Calculated properties

Formula, Symmetry, System, Functional, Remark, Result, lab value
Mg₁₀GdY intermetallic, "C2/m, No. 12", -, PBEsol, -, calculated bandgap 0.0 eV, -
Cu₃SbTe₄, "P4̄3m, No. 215", -, HSE06, -, average volume per atom 28 A^3/atom, -
1T-titanium diselenide, -, [11̄00]–[0001] shear strain: +1.5%, r2SCAN+D3(BJ), -, average DOS within approximately ±0.2 eV of the Fermi level 0.232 states/eV per atom; ⟨vF⟩ 3.271 10⁵ m/s; strain energy per atom 0.221 meV per atom; shearing stress (τ) 0.211 GPa, -
rutile germanium oxide, "P4₂/mnm, No. 136", [001]–[110] shear strain: +3%, HSE12s, without LO-TO splitting, maximum zone-center phonon frequency (no LO-TO splitting) 900 cm^-1, "unstrained GeO2 (rutile-type, P42/mnm): highest zone-centre phonon = 873 cm⁻¹ (300 K, micro-Raman spectroscopy)"
In₄AlP₄As, "Imm2, No. 44", -, r2SCAN+D3(BJ), -, heat of formation -0.4 eV atom⁻¹, -
Sr2Ca2Ru4SiGe3, I4mm, "+2.4% biaxial strain in the (001) plane, other dimensions held", r2SCAN, -, calculated bandgap 0.0 eV, -
GeSi5N8, F-43m, -, HSE06, -, calculated bandgap 4.9 eV, -
GaPO₄ (gallium orthophosphate), "I4̄, No. 82", "uniaxial ε_[110] = +1.5%, ε⊥ = 0", PBEsol+D3, doubtful: it relaxed to a cell whose proportions differ from the given one's by over 8%, strain energy per atom 0.384 meV per atom; σ_uniaxial (tensile > 0) 0.589 GPa, -
CuNi₂Co₃ intermetallic, "P4/mmm, No. 123", -, LDA, -, total magnetic moment per atom 1.0 μB/atom, -
Sc₃CuGa₂AlGe₂, "Amm2, No. 38", -, r2SCAN, -, average DOS within approximately ±0.2 eV of the Fermi level 0.428 states/eV per atom, -
α-tin(II) sulfide, "Pnma, No. 62", -0.75% biaxial strain parallel to (001), r2SCAN, -, longest Sn–neighbour distance in the first coordination sphere 2.644 Å; strain along the (001) plane normal 1.080 %, -
Lu₄Cu₄O₄SSe₃, "P4mm, No. 99", -, PET-OMAD-S (machine-learned potential), doubtful: it relaxed to a cell whose proportions differ from the given one's by over 8%, incompressibility 84 GPa, -
Cd2AsP3, C2, -, PET-MAD-S 1.6 (machine-learned potential), -, heat of formation -0.1 eV atom⁻¹, -
PtRhB2, I-4m2, at 4.5 GPa, AM05, -, average volume per atom 13 A^3/atom, -
magnesium lanthanum iridium germanide (MgLaIr₂Ge₂), "P3̄m1, No. 164", -, vdW-DF-cx, doubtful: it includes the strain energy of another functional's geometry, heat of formation -0.6 eV atom⁻¹, -
tetra-auricupride (AuCu), -, -, N12, -, softest optical mode frequency at q = 0 (negative if unstable) 159.3 cm^-1, -